DFT (r2SCAN) gives hexagonal Yb2Ni12As7 in P-6 a K_0 of 152 GPa. Experiment gives it a bulk modulus of 111.3 GPa (powder, synchrotron XRD in a diamond anvil cell).

DFT (r2SCAN) gives orthorhombic Ba3Ag2Zn2 in Immm a K_0 of 22 GPa.

DFT (r2SCAN) gives monoclinic La8Zn2Si in C2/m a K_0 of 35 GPa.

DFT (r2SCAN) predicts that CaMgSn in P-62m has a K_0 of 45 GPa.

DFT (r2SCAN) predicts that Y2PdZn in P4/mmm has a K_0 of 80 GPa.

DFT (r2SCAN) predicts that orthorhombic Sr2Au3Ga4Si2 in Cmmm has a K_0 of 77 GPa.

DFT (r2SCAN) predicts that CaScRuO6 in P-31c has a K_0 of 101 GPa.

r²SCAN+rVV10 predicts that monoclinic AgSn2GeTe4 in P2/m has a K_0 of 55 GPa.

r²SCAN+rVV10 gives rhombohedral Sc7CI12 in R3 a K_0 of 22 GPa.

DFT (r2SCAN) gives monoclinic Cr5Se8 in C2/m a K_0 of 58 GPa.

r²SCAN+rVV10 predicts that monoclinic MnN2Se2 in C2/m has a K_0 of 17 GPa.

DFT (r2SCAN) predicts that hexagonal EuHg3 in P63/mmc has a K_0 of 42 GPa.

r²SCAN+U predicts that BaFeCr2O8 in C2/m has a K_0 of 46 GPa.

DFT (r2SCAN) gives CaO in P63/mmc a K_0 of 115 GPa. In experiments on CaO (Fm-3m), the bulk modulus is 112 GPa (piston displacement).

DFT (r2SCAN) predicts that tetragonal Pd4Si in P4/nbm has a K_0 of 171 GPa. When Pd4Si (amorphous) is measured, the bulk modulus is 182 GPa (298 K, metallic glass, derived from measured elastic constants).

DFT (r2SCAN) predicts that monoclinic LaYRu2Si4 in Pm has a K_0 of 132 GPa.

r²SCAN+rVV10 gives BaMg2As2 in I4/mmm a K_0 of 46 GPa.

DFT (r2SCAN) gives orthorhombic Fe3Ir in Pmmn a K_0 of 186 GPa.

r²SCAN+rVV10 gives tetragonal CaAl2Te4 in P4/nbm a K_0 of 32 GPa.

DFT (r2SCAN) predicts that CuAl2-type Ta2Ni has a K_0 of 232 GPa.

DFT (r2SCAN) predicts that tetragonal LaAuAl3 in I4mm has a K_0 of 92 GPa.

DFT (r2SCAN) predicts that hexagonal Sc6WTe2 in P-62m has a K_0 of 68 GPa.

DFT (r2SCAN) gives monoclinic ordered CaHf0.5Zr0.5As2 in P2/m a K_0 of 78 GPa.

r²SCAN+rVV10 predicts that rhombohedral GeSb3 in R-3m has a K_0 of 38 GPa.